DFT results

Within r²SCAN, AlFeLa$_2$O$_6$ (C2/m) (+1% biaxial strain parallel to (001)) is found to have a volume of 11.7 Å³ per atom.
Within r²SCAN+D3(BJ), C$_6$H$_3$Cl$_3$ (C2/c) (at 3 gigapascals) is found to have a volume of 12.2 Å³ per atom.
Within BEEF-vdW, Al2P2SnO8 (P-3) is found to have a volume of 17.8 Å³ per atom.
Within EAM (force field), gamma-TiAl (P4/mmm) (+1.5% uniaxial strain along [110]) is found to have a volume of 17.4 Å³ per atom.
Ce$_2$FeO$_4$ (I4/mmm) was studied in SevenNet-l3i5 (machine-learned potential) (remark: doubtful: it relaxed to a cell whose proportions differ from the given one's by over 8%), where its volume equals 13.9 Å³ per atom.
Within BEEF-vdW, Pt$_7$Ti (I4/mmm) (+0.5% biaxial strain parallel to (001)) is found to have a volume of 15.8 Å³ per atom.
Within r²SCAN, Co$_7$CuNi$_2$ (P3m1) (-1.2% uniaxial deformation along [0001]) is found to have a volume of 10.7 Å³ per atom.
Within HSE06+D3(BJ), C$_8$H$_7$Cl$_4$N$_2$O$_2$ (P2$_1$/m) (at 4.5 gigapascals) is found to have a volume of 10.0 Å³ per atom. As measured, C8H7Cl4N2O2 (P21/m) at ambient pressure has a volume of 11.99 Å³/atom (100 K, diffraction).
Within HSE06, CrMoN$_4$Nb$_2$ (P-6m2) is found to have a volume of 9.7 Å³ per atom.
Ga2AlN2P (Imm2) (-0.5% biaxial strain in the (010) plane) was studied in PET-MAD-S 1.6 (machine-learned potential), where its volume equals 13.6 Å³ per atom.
F$_6$NNaRb$_2$ (Fm-3m) was studied in PET-MAD-S 1.6 (machine-learned potential), where its volume equals 13.9 Å³ per atom.
Within r²SCAN+D3(BJ), H$_2$I$_4$LaY (C2/m) is found to have a volume of 28.4 Å³ per atom.
Ru3CoNiCu5 (P4mm) (at 8 GPa) was studied in MACE-MPA-0 (machine-learned potential), where its volume equals 12.0 Å³ per atom.
Within PBEsol, AgAl4 (R-3m) (-2.4% uniaxial strain along [1-100]) is found to have a volume of 16.1 Å³ per atom.
Within PBEsol, N$_4$Ru$_2$TiV (P3m1) is found to have a volume of 9.4 Å³ per atom.
Ge$_2$Mg (R-3m) was studied in LDA, where its volume equals 20.1 Å³ per atom.